Calculated properties

compound & symmetry & system & method & result & experiment \\
\hline
GeSi$_2$ & R-3m, No. 166 & - & DFT-r2SCAN & calculated density 3.41 g/cm³; ΔE vs. competing phases 16 meV per atom; cohesive energy 4.39 eV atom⁻¹ & - \\
Th$_2$NiC$_2$ & I4/mmm, No. 139 & - & linear response in PBEsol & EPC constant λ 0.22 & - \\
Nb$_3$W(010) surface & Cmme, No. 67 & - & DFT-r2SCAN & E$_{vac}$ − E$_F$ 4.60 eV & - \\
Zn$_2$AsN$_3$ & Cmc2$_1$, No. 36 & - & G0W0 from r2SCAN & calculated E$_g$,dir − E$_g$ (G0W0, no excitonic effects) 0.12 eV & - \\
InSbS & C2/m & - & r2SCAN+rVV10 & net spin moment 0.00 Bohr magnetons per atom & - \\
HfZrCu(110) surface & Fmmm, No. 69 & - & DFT-r2SCAN & γ$_{surf}$ 1.94 J/m2 & - \\
ZnAlON & Pmc2$_1$, No. 26 & - & DFT-HSE06 & net spin moment 0.00 Bohr magnetons per atom & - \\
lithium gallate (LiGaO$_2$) & Pmc2$_1$, No. 26 & - & DFT-r2SCAN & conduction-band effective mass 0.39 m_e & - \\
Ta$_2$H$_3$ & Fdd2, No. 43 & - & DFT-r2SCAN & volume per atom 8.6 Å³ per atom & - \\
CsSr2LaNi8P8 & P4/nmm & - & DFT-r2SCAN & enthalpy of formation -0.83 eV atom⁻¹ & - \\
Zn4Si & I4/m & - & DFT-r2SCAN & net spin moment 0.00 Bohr magnetons per atom & - \\
Ca3LaIr & Pm-3m & - & DFT-r2SCAN & enthalpy of formation -0.06 eV atom⁻¹ & - \\
Mg$_{16}$Cr$_3$S$_{19}$ & R3, No. 146 & - & DFT-r2SCAN & volume per atom 17.4 Å³ per atom & - \\
Sc$_4$SbTe$_3$ & I4/mmm, No. 139 & - & r2SCAN+rVV10 & calculated density 5.65 g/cm³; ΔE vs. competing phases 50 meV per atom; cohesive energy 4.67 eV atom⁻¹; density of states at the Fermi energy 0.58 per eV per atom & - \\
Te$_4$S & P3$_2$21, No. 154 & temperature: 300, bands: hse06, carriers: electrons, doping: 19 & perturbation theory (r2SCAN) & ion-clamped dielectric constant passed to AMSET 19.2 & - \\
TaOBr$_2$ & Pmmn, No. 59 & - & vdW-DF-cx & volume per atom 22.8 Å³ per atom & - \\
ordered Na$_{0.5}$Li$_{0.5}$VMoO$_6$ & P-1, No. 2 & - & r2SCAN+rVV10 & enthalpy of formation -2.36 eV atom⁻¹ & - \\
OsTe2 & Pa-3 & - & DFT-r2SCAN & net spin moment 0.00 Bohr magnetons per atom & - \\
AgO & P6222 & - & DFT-r2SCAN & volume per atom 13.0 Å³ per atom & AgO (C2/c): volume = 13.33 Å³/atom (diffraction) \\
PbAs$_2$Te$_4$ & C2/c, No. 15 & - & r2SCAN+rVV10 & net spin moment 0.00 Bohr magnetons per atom & - \\
15R-ZnS & R3m & - & DFT-r2SCAN & calculated density 4.13 g/cm³; ΔE vs. competing phases -598 meV per atom; cohesive energy 3.19 eV atom⁻¹ & ZnS (phase not stated): density = 4.08 g/cm³ (CVD material), cohesive energy = 3.18 eV per atom (printed per chemical bond, four bonds per atom pair) \\
Ag2ZnSnS4 & I-4 & temperature: 300 & r2SCAN+rVV10 & c-axis lattice thermal conductivity at 300 K from the Boltzmann transport equation with r2SCAN 0.65 W/mK & - \\
Sc3InTe6 & R3 & temperature: 900, bands: hse06, carriers: holes, doping: 19 & strained cells' stresses (r2SCAN) & longitudinal (P-wave) modulus fed into AMSET 77 GPa & - \\
Ti$_2$Re$_3$Al$_2$ & I4/mmm, No. 139 & - & DFT-r2SCAN & calculated density 11.42 g/cm³; ΔE vs. competing phases 111 meV per atom; cohesive energy 5.96 eV atom⁻¹; density of states at the Fermi energy 0.87 per eV per atom & - \\
indium monosulfide (InS) & Pbca, No. 61 & - & a fit to the RPA's screening (on r2SCAN's bands) & inverse screening radius 1.23 Å⁻¹ & - \\
Ni$_3$CuBe$_4$ & Im-3m, No. 229 & - & DFT-r2SCAN & lowest principal value of ρ$_e$-ph at 300 K from the r2SCAN functional 8.45 μΩ-cm; resistivity ratio of the least conductive to the most conductive direction at the r2SCAN level 1.00; r2SCAN electron-phonon resistivity at 77 K in the Ziman approximation 0.87 μΩ-cm; phonon-limited temperature coefficient of resistivity α (300 K) 0.419 % per K; Drude relaxation time at 300 K (r2SCAN) 17.4 fs; r2SCAN plasma frequency 5.77 eV & - \\
KMg$_2$BiSe & P2/m, No. 10 & - & r2SCAN+rVV10 & bulk modulus 28 GPa & - \\
HfW2O8 & C2/c & - & r2SCAN+rVV10 & enthalpy of formation -2.72 eV atom⁻¹ & - \\
ScTi$_2$Os$_3$(110) surface & P4/mmm, No. 123 & - & DFT-PBEsol & γ$_{surf}$ 2.89 J/m2 & - \\
LaSeS(201) surface & Pnma, No. 62 & - & DFT-r2SCAN & valence band maximum below the vacuum level 4.22 eV & - \\
Ho$_5$In$_3$Al & P6$_3$/mcm, No. 193 & - & a learned potential, on a structure that the potential relaxed and DFT didn't & MLIP-relaxed volume (no DFT relaxation) 25.75 Å³ per atom; energy of formation ΔE$_f$ from a machine-learned interatomic potential at the geometry optimized with that potential rather than DFT -0.485 eV atom⁻¹; ΔE$_{MLIP}$ vs. competing phases (MLIP-relaxed, not DFT-relaxed) 26 meV per atom & - \\
Rb$_4$O(100) surface & I4/mmm, No. 139 & - & r2SCAN+rVV10 & E$_{vac}$ − E$_F$ 2.00 eV & - \\